We ran G0W0 with spin-orbit coupling on GaSi3O3N3 in P-6m2 and found that its calculated E_gap is 2.9 eV.
When frankdicksonite (BaF2) is calculated with HSE06 hybrid DFT, the calculated lowest direct bandgap is 8.95 eV. When BaF2 (Fm-3m) is measured, the smallest direct gap is 11.0 eV (far-UV reflectance).
We ran r2SCAN meta-GGA on the (110) BeReTi2 surface in P4/mmm and found that its E_vac − EF is 4.7 eV.
When GdLiGe30Te24Se8 in Cm is calculated with r²SCAN+rVV10, the cell volume per atom is 26 Å³ per atom.
We ran r²SCAN, against HSE06's band edges on F on O's site in LaB3O6 in C2/c and found that its donor depth below Ec is 2.92 eV, its deepest-level depth for F is 2.92 eV and its acceptor ionization energy ΔEA from the valence band edge is 4.47 eV.
When Pd9Te8 in Fm-3m is calculated with r2SCAN meta-GGA, the shear modulus μ is 16 GPa and the elastic modulus (E) is 45 GPa.
We ran r²SCAN+rVV10 on Gd2SiO5 in P2_1/c and found that its shear modulus μ is 64 GPa and its elastic modulus (E) is 167 GPa.
When D022 Pd3Nb is calculated with r²SCAN with the RPA's correction, the average E_f of a set of vacancies after RPA correction is 2.00 eV.
When B5CN4 in Pmma is calculated with r2SCAN meta-GGA, the cell volume per atom is 6 Å³ per atom.
When the (001) C54 TiGe2 surface is calculated with r2SCAN meta-GGA, the surface formation energy is 1.6 J m⁻².
When InTlCl2 in Fm-3m is calculated with r²SCAN+rVV10, the D_calc is 5.98 g/cc and the cohesive energy per atom is 2.99 eV/atom.
When the (112) surface of Sc4ZrC4 in I4/m is calculated with r2SCAN meta-GGA, the surface formation energy is 1.2 J m⁻².